How well do first-principles methods describe UNi2Si2 (I4/mmm)?

Lattice constant a. Calculations give 3.898 Å with DFT-PBEsol. In the lab it is 3.97 Å (diffraction), 3.958 Å (ThCr2Si2 type) and 3.97 Å.

Band gap. Calculations give 0.00 eV with DFT-r2SCAN, 0.00 eV with DFT-PBE, 0.00 eV with HISS, 0.00 eV with PBEsol+SOC and 0.00 eV with DFT-PBEsol. Measurements give 0 eV (ThCr2Si2 type, a metal, no gap).

Volume. Calculations give 14.31 Å³/atom with DFT-PBEsol, 14.94 Å³/atom with DFT-r2SCAN, 14.72 Å³/atom with SevenNet-l3i5 (machine-learned potential) and 14.88 Å³/atom with DFT-PBE. Measurements give 15.01 Å³/atom (diffraction).

Lattice constant c. Calculations give 9.422 Å with DFT-PBEsol. Measurements give 9.514 Å (ThCr2Si2 type) and 9.523 Å.